Calculated properties

formula	space group	system	theory	remark	result	experiment
La8RuIr24Al15	Cmm2	-	r2SCAN	-	volume 17.5 Å³/atom	-
tetragonal Lu1 Pb2	I4/mmm, no. 139	-	r2SCAN	-	volume 27.9 Å³/atom	volume = 30.03 Å³/atom (diffraction)
Rb2Bi4Se7	P21/m	-	HSE06	-	calculated least direct gap 1.21 eV; calculated band gap with spin-orbit coupling 0.65 eV	-
monoclinic Fe1 La2 O6 Zn1(111) slab	C2/m, no. 12	-	r2SCAN	on (111), N next to Fe and La, H to O	energy of NH3's fragments side by side in r2SCAN -0.20 eV	-
tetragonal Ba1 Pd2 Zn2(112) slab	I4/mmm, no. 139	-	r2SCAN	-	surface energy 0.77 J/m2	-
tetragonal Ge3 La1 Os1(100) slab	I4mm, no. 107	-	r2SCAN	-	surface energy 1.23 J/m2	-
Cr2GaN MAX phase	-	-	r2SCAN	-	net moment 0.00 μB/atom	-
Zr3BN	Cmcm	-	r2SCAN	-	energy of formation -1.07 eV/atom	-
tetragonal Ag2 Cd1 Sn1 Te4	I-42m, no. 121	-	HSE06 with spin-orbit coupling where it matters, at 300 K	-	density-of-states mass of the holes in HSE06 0.38 mₑ	-
monoclinic Al1 Br48 Sb15(010) slab	Cm, no. 8	-	r2SCAN+rVV10	-	surface energy 0.19 J/m2	-
orthorhombic Cu2 Mg1 S1 Se3 Si1	Pmn21, no. 31	-	HSE06	-	calculated band gap 2.43 eV	-
trigonal Ga1 In1 Te1	P3m1, no. 156	-	r2SCAN	-	calculated band gap 0.00 eV	-
Si3Te4	R-3m	-	HSE06	-	calculated band gap 0.00 eV	-
triclinic F48 Ga8 Mo1 Ta7	P1, no. 1	-	r2SCAN	the magnetic order is undecided	largest atomic moment 0.50 μB; magnetisation 0.01 T; lead of parallel spins over the best other order 0.0 meV per magnetic atom	-
tetragonal Bi1 Ni1 O4	I41md, no. 109	-	HSE06 (on a learned potential's structures, which DFT didn't relax again where its forces were small, with any size correction from that potential's own relaxations, and in HSE06's lattice)	here with no correction for the supercell's size	migration barrier for O by vacancies in all three directions, by HSE06 0.56 eV	-
CrFeAs4	P2/m	-	r2SCAN	-	volume 16.4 Å³/atom	-
CuMg5O6	C2/m	(131) surface	r2SCAN	on (131), next to Cu and O	barrier to splitting gaseous H2 in r2SCAN 0.618 eV; barrier to splitting adsorbed H2 in r2SCAN 0.68 eV; transition-state energy for splitting H2 in r2SCAN 0.62 eV; energy of H2's fragments side by side in r2SCAN 0.24 eV	-
rhombohedral BCAO (BaCo2(AsO4)2)	R-3, no. 148	-	r2SCAN+U	the magnetic order is undecided	net moment 0.46 μB/atom	-
Rb6Si10O23	Amm2	-	r2SCAN+rVV10	-	density 3.21 g/cm³; energy above competing phases -2 meV/atom; cohesive energy 5.91 eV/atom	-
monoclinic As4 Si2 Sr3(001) slab	C2/c, no. 15	-	r2SCAN	-	surface energy 0.46 J/m2	-
W7Mo24Pt	Fm-3m	-	r2SCAN	-	volume 15.7 Å³/atom	-
tetragonal Cr2 W1(100) slab	I4/mmm, no. 139	no spin	r2SCAN	-	work function 4.44 eV	-
orthorhombic Co2 Hf3 Si3	Cmcm, no. 63	compare: mixture	RPBE against the same mixture relaxed again	-	energy in RPBE above the mixture of its competing phases 6 meV per atom	-
cubic O7 Pt2 Tl2	Fd-3m, no. 227	no spin	r2SCAN	-	energy of formation -0.85 eV/atom	-
ZrSe2S	P21/m	-	r2SCAN+rVV10	-	volume 22.8 Å³/atom	-
rhombohedral Ga7 Li2	R3m, no. 160	-	the study of doping limits (r2SCAN, against HSE06's band edges)	-	p-type doping limit above the valence-band top -0.30 eV; n-type doping limit below the conduction-band bottom -0.01 eV	-
cubic Cd1 Mg3 S4(100) slab	P-43m, no. 215	-	r2SCAN+rVV10	-	surface energy 1.01 J/m2	-
monoclinic As3 Sb1 Te6	Cm, no. 8	-	PBEsol	-	density 6.42 g/cm³; energy above competing phases 14 meV/atom	-
rhombohedral aluminium fluoride	-	-	r2SCAN	-	mean surface energy of the equilibrium shape 1.11 J/m²; share of the equilibrium shape on its main form of face 28 %; flatness of the equilibrium shape 1; elongation of the equilibrium shape 1.02; sphericity of the equilibrium shape 0.961; formation energy of a 5 nm particle -3.777 eV per atom	-
monoclinic H1 O7 P2 Tl1	P21/c, no. 14	-	r2SCAN+rVV10	-	density 4.29 g/cm³; energy above competing phases 33 meV/atom; cohesive energy 4.72 eV/atom	-
orthorhombic C1 Hf1 Nb1	Pnma, no. 62	-	r2SCAN	-	shear modulus 119 GPa; Young's modulus 296 GPa	-
YPd4Al8	I4/mmm	-	r2SCAN+rVV10	-	density 5.86 g/cm³; energy above competing phases 36 meV/atom; cohesive energy 4.75 eV/atom; states at Fermi level 0.24 per eV per atom	-